| compound | space group | measured | theory | remark | result |
|---|---|---|---|---|---|
| tetragonal chromium monoboride | - | CrB (Cmcm): bulk modulus 269 GPa (powder, X-ray diffraction under hydrostatic compression) | DFT (r2SCAN) | - | B_0 272 GPa |
| BaAg2InSn | Imm2, No. 44 | - | DFT (r2SCAN) | - | real part of the dielectric constant at a wavelength of 633 nm 9.7; imaginary relative permittivity (2nk) at 633 nm 19 |
| BaCdSb2 | I4/mmm | - | r2SCAN+rVV10 | - | L* value 64; a* coordinate in CIELAB color space -2; colour coordinate b* -11; chroma C* 12 |
| Sr2VMoO6 | P2/m, No. 10 | - | r2SCAN+U | - | mean Bader charge on strontium atoms 1.64 e; mean Bader charge on vanadium atoms 2.03 e; mean Bader charge on molybdenum atoms 2.55 e; mean Bader charge on oxygen atoms -1.31 e |
| Pd2Zn | I4/mmm, No. 139 | - | DFT (r2SCAN) | - | volume per atom 14.2 Å^3/atom |
| Sc6AsSe5 | C2/m, No. 12 | - | DFT (r2SCAN) | - | mean atoms-in-molecules (AIM) basin volume for Sc 11.5 Å³; mean atoms-in-molecules (AIM) basin volume for As 29.6 Å³; mean atoms-in-molecules (AIM) basin volume for Se 29.4 Å³ |
| Ba2In15Bi2 | R-3m | - | DFT (r2SCAN) | - | volume per atom 29.3 Å^3/atom |
| ZrTaAl2 | Pnma | - | DFT (r2SCAN) | - | real part of the dielectric constant at a wavelength of 633 nm 3.7; imaginary relative permittivity (2nk) at 633 nm 20 |
| Zr5P2S4 | R-3m | - | r2SCAN+rVV10 | - | volume-normalised absorption cross-section of a small spherical particle in water over 400–700 nm 23 μm²/μm³; volume-normalised absorption cross-section of a small spherical particle in water over 700–1350 nm 4.4 μm²/μm³ |
| CrFe2Ni9 | P4/mmm | - | DFT (r2SCAN) | - | magnetization M 1.25 μB/atom |
| Li6FeF8 | Immm | - | r2SCAN+U | - | ΔH_f -2.99 eV atom⁻¹ |
| Ti5C3As2 | R-3m, No. 166 | - | DFT (r2SCAN) | - | volume-normalised absorption cross-section of a small spherical particle in water over 400–700 nm 14 μm²/μm³; volume-normalised absorption cross-section of a small spherical particle in water over 700–1350 nm 5.3 μm²/μm³ |
| NiPd3Cu4 | Immm, No. 71 | - | DFT (r2SCAN) | - | average spin moment per Ni atom including induced moments 0.83 μB |
| Sc2Ni2In | P4/mbm | - | DFT (r2SCAN) | metallic, and in good metals electrons carry most of the heat | electron thermal conductivity k_e at 300 K (WF law) 24 W/m·K; Pugh's ratio B/G 2.32; longitudinal elastic wave velocity (v_l) 5.16 km s⁻¹; shear wave velocity 2.70 km s⁻¹; mean sound velocity v_m 3.02 km s⁻¹; T_D 350 K; glass limit of κ_lat 0.89 W/m·K |
| Sr2EuMoO6 | C2/m, No. 12 | - | hybrid DFT (HSE06) | - | calculated min. direct gap 0.29 eV |
| TiCu2P2 | P-3m1, No. 164 | - | DFT (r2SCAN) | - | volume-normalised absorption cross-section of a small spherical particle in water over 400–700 nm 13 μm²/μm³; volume-normalised absorption cross-section of a small spherical particle in water over 700–1350 nm 4.4 μm²/μm³ |
| BaYCo2O5 | P1, No. 1 | - | r2SCAN+U | - | Drude plasma frequency 1.91 eV; Fermi velocity v_F (rms) 5.22 ×10⁵ m/s; ρ_0λ product 75.4 ×10⁻¹⁶ Ω m²; ħω_p,min 0.10 eV; ω_p,max 2.58 eV; figure of merit ρλ along the optimal transport axis 38.2 ×10⁻¹⁶ Ω m² |
| Na4NiF6 | R-3c, No. 167 | - | r2SCAN+U | - | shortest Ni–F bond length 1.99 Å; shortest Na–F bond length 2.27 Å |
| KMo6S8 | R-3 | - | DFT (r2SCAN) | - | shortest Mo–S bond length 2.39 Å; shortest K–S bond length 2.90 Å |
| YCuZrS4 | Imma, No. 74 | - | DFT (r2SCAN) | - | mean atoms-in-molecules (AIM) basin volume for Y 14.0 Å³; mean atoms-in-molecules (AIM) basin volume for Cu 15.0 Å³; mean atoms-in-molecules (AIM) basin volume for Zr 12.7 Å³; mean atoms-in-molecules (AIM) basin volume for S 27.6 Å³ |
| Na3Ac2NpTe6 | C2/m, No. 12 | - | r2SCAN+rVV10 | - | mean Bader charge on sodium atoms 0.86 e; mean Bader charge on actinium atoms 1.90 e; mean Bader charge on neptunium atoms 1.70 e; mean Bader charge on tellurium atoms -1.35 e |
| Ti4TaIn | C2/m, No. 12 | - | DFT (r2SCAN) | - | n(Ti 3d) per atom summed over filled states 2.9; barycentre of the filled part of the Ti 3d band referenced to the Fermi energy -1.11 eV; n(Ta 5d) per atom summed over filled states 4.2; barycentre of the filled part of the Ta 5d band referenced to the Fermi energy -1.49 eV; n(In 5s) per atom summed over filled states 1.2; barycentre of the filled part of the In 5s band referenced to the Fermi energy -6.19 eV |
| Hf3Fe8Zn | R3m, No. 160 | - | DFT (r2SCAN) | - | mean atoms-in-molecules (AIM) basin volume for Hf 14.1 Å³; mean atoms-in-molecules (AIM) basin volume for Fe 13.9 Å³; mean atoms-in-molecules (AIM) basin volume for Zn 14.4 Å³ |
| Ag6ZnSn | Amm2, No. 38 | - | DFT (r2SCAN) | - | electric field gradient V_zz at Zn -1.05 ×10²¹ V/m²; η_Q(Zn) 0.04; magnitude of C_Q(Zn) 3.10 MHz; position of the highest-frequency peak in the zinc NQR spectrum 0.931 MHz |